Q: What does DFT-PBEsol give for W4SO7 in R3?
A: The calculated bandgap energy is 0.0 eV.

Q: What does DFT-r2SCAN give for In3B2SbAs4 in Imm2 (-3.6% uniaxial strain along [100])?
A: The calculated bandgap energy is 0.0 eV.

Task: estimate the DFT-r2SCAN result for FeSbO4 in I41/a (at 6 GPa).
Answer: calculated bandgap energy 1.1 eV

Task: estimate the DD-PBE0 result for CaBeO2 in I-42d (+0.5% biaxial strain in the (001) plane).
Answer: calculated bandgap energy 7.6 eV

Task: estimate the DFT-PBEsol result for Al2Ga4As3Sb3 in P3m1 (-1.5% biaxial strain in the (0001) plane).
Answer: calculated bandgap energy 0.0 eV

Task: estimate the PBEsol+DMFT result for A15 V3Si in Pm-3n (-1.5% uniaxial strain along [111]).
Answer: calculated bandgap energy 0.0 eV
Experimentally, unstrained V3Si (Pm-3n) has a band gap of 0 eV (a metal, no gap).

Task: estimate the sX-LDA result for WGeO4 in Pnna.
Answer: calculated bandgap energy 1.5 eV

Task: estimate the evGW0@r2SCAN result for ordered Hf0.5Zr0.25Ti0.25O2 in C2/m (+1% biaxial strain in the (001) plane).
Answer: calculated bandgap energy 4.7 eV

Q: What does DFT-r2SCAN give for BaZnBi2 in I4/mmm?
A: The calculated bandgap energy is 0.0 eV.
Experimentally, BaZnBi2 (I4/mmm) has a band gap of 0 eV (a metal, no gap).

Task: estimate the DFT (LDA) result for ordered Hf0.75Zr0.25S0.75Se1.25 in Cm.
Answer: calculated bandgap energy 0.3 eV

Task: estimate the DFT-HSE06 result for ordered NbPd2In0.5Ga0.5 in Pmmm.
Answer: calculated bandgap energy 0.0 eV

Q: What does DFT (LDA) give for Au2Zr3 in I4/mmm?
A: The calculated bandgap energy is 0.0 eV.

Task: estimate the MS2 result for Y2C electride in R-3m.
Answer: calculated bandgap energy 0.0 eV
When Y2C (R-3m) is measured, the band gap is 0 eV (metallic, no gap).

Q: What does DFT-r2SCAN give for Co5Ta3 in Cmmm (at 4 GPa)?
A: The calculated bandgap energy is 0.0 eV.

Q: What does DFT-PBEsol give for CdZn2O3 in P3m1 (remark: doubtful: the gap is so narrow that the bands may be crossed or inverted)?
A: The calculated bandgap energy is 0.0 eV.

Q: What does DFT-HSE06 give for ordered Cd0.25Hg0.75Te in R3m?
A: The calculated bandgap energy is 0.2 eV.

Q: What does MS0 give for Zr2Lu2S7 in Fd-3m (on the lattice of La2Zr2S7)?
A: The calculated bandgap energy is 1.1 eV.

Task: estimate the DFT-HSE06 result for CuCo3TaTi in R3m.
Answer: calculated bandgap energy 0.0 eV

Task: estimate the DFT-HSE06 result for CZGeS in Ama2.
Answer: calculated bandgap energy 1.7 eV
When Cu2ZnGeS4 (phase not stated) is measured, the band gap is 2.0 eV (direct).

Q: What does PBEsol+DMFT give for IrMoTaV in F-43m?
A: The calculated bandgap energy is 0.0 eV.

Task: estimate the r2SCAN0 result for ordered Cd0.5Hg0.25Zn0.25Se in Amm2.
Answer: calculated bandgap energy 2.0 eV

Q: What does AM05 give for VTi2Si3 in Amm2?
A: The calculated bandgap energy is 0.0 eV.

Task: estimate the DFT-HSE06 result for Pd2AlSn in P21/c.
Answer: calculated bandgap energy 0.0 eV

Q: What does DFT-PBEsol give for Cu2PtMn in I4/mmm (spins up-up-down)?
A: The calculated bandgap energy is 0.0 eV.